Calculated properties

1. TiV2NbO8 in Pmmm, uniaxial strain ε = -1.6% along [100]: DFT (LDA) net magnetic moment μ 0.22 μB/atom
2. Ti3CN2 in Immm, -2.4% biaxial strain parallel to (010): WC electronic DOS in a window of about ±0.2 eV centered on the Fermi energy 0.345 states/eV per atom
3. TiSn2S3Se3 in P3m1, -1.5% biaxial strain parallel to (0001): PBE+D3(BJ) lattice constant a 3.605 Å, c 17.77 Å, ρ 5.135 g/cm^3, average nearest-neighbor distance 2.565 Å, shortest Sn–neighbor distance in the first coordination shell 2.570 Å, maximum distance from Sn to its first-shell neighbors 2.665 Å
4. CrTaO4 in I4_1md: DFT (PBEsol) (remark: doubtful) conduction-band effective mass 0.92 m_e
5. Hf2CN in R-3m: DFT (PBEsol) electronic DOS in a window of about ±0.2 eV centered on the Fermi energy 0.220 states/eV per atom, mean carrier speed at the Fermi energy 9.104 10⁵ m/s
6. ordered In0.4Ga0.6As in Imm2, -2.4% biaxial strain parallel to (001): DFT (PBE) mean atomic volume 25.3 A^3/atom
7. sinoite (Si2N2O): WC (remark: doubtful: it includes the strain energy of another functional's geometry) formation energy -1.67 eV atom⁻¹; vs experimental value: formation enthalpy -888 kJ/mol (powder, 298.15 K, Knudsen-cell mass spectrometry)
8. Y2ScInN4 in Cm, +2% (001) biaxial strain, out-of-plane dimension fixed: DFT (PBEsol) strain energy Es 13.21 meV per atom, average in-plane stress (tensile positive) 7.634 GPa
9. Cd2ZnS2Se in I-4m2, -1% biaxial strain parallel to (001): DFT (LDA) (remark: without LO-TO splitting) highest optical phonon frequency at Γ 316 cm-1
10. Ni3Ag3Sn2 in Pm, +1% biaxial strain parallel to (001): DFT (LDA) computed band gap Eg 0.00 eV
11. Sc2InN3 in P-3m1: DFT (PBEsol) lattice constant a 3.217 Å, c 7.765 Å, ρ 5.889 g/cm^3, average nearest-neighbor distance 2.246 Å
12. Na2S in P42/mnm: GW (G0W0 from PBE) (remark: doubtful: the k-mesh, or the interpolation on it, may be too coarse) computed band gap Eg 2.73 eV
13. SiO2 in P6322: DFT (PBEsol) (remark: doubtful) reciprocal of the direction-averaged inverse hole effective mass 1.699 m_e
14. HfPtSe4, two-dimensional crystal: HSE03 ionization potential 5.61 eV
15. GeSn4S2Te3 in I4mm, P = 0.5 GPa: WC mean atomic volume 27.7 A^3/atom
16. Ba2ZrPbO6 in P4/mmm: SevenNet-0 (machine-learned potential) (remark: without LO-TO splitting) highest optical phonon frequency at Γ 677 cm-1
17. CsCu4S3 in P4/mmm: DFT (r2SCAN) electronic DOS in a window of about ±0.2 eV centered on the Fermi energy 0.497 states/eV per atom
18. ordered MoS1.5Se0.5 in R3m, -3% biaxial strain parallel to (0001): MACE-MPA-0+D3(BJ) (machine-learned potential) mean atomic volume 17.5 A^3/atom
19. VRu2IrO8 in Cmm2: PET-OMat-S (machine-learned potential) bulk elastic modulus 229 GPa
20. CrCoAs in P4/nmm, +4.5% biaxial strain in the (001) plane, other dimensions held: DFT (LDA) net magnetic moment μ 0.70 μB/atom
21. Ta3Hg in Pm-3m: RPBE mean atomic volume 18.8 A^3/atom
22. Na4Br3Cl in Pm-3m, at 1 GPa: DFT (PBEsol) conduction-band effective mass 0.32 m_e
23. Li3NO4 in Pnma: MACE-MPA-0+D3(BJ) (machine-learned potential) G_VRH 37.34 GPa, VRH Young's modulus 94.22 GPa, Poisson's ratio (Voigt–Reuss–Hill average) 0.262, isotropic aggregate VP 7.195 km/s, isotropic aggregate VS 4.087 km/s, Debye temperature from elastic constants 646.1 K
24. ErFe5Al7 in Imm2: DFT (PBE) mean atomic volume 14.3 A^3/atom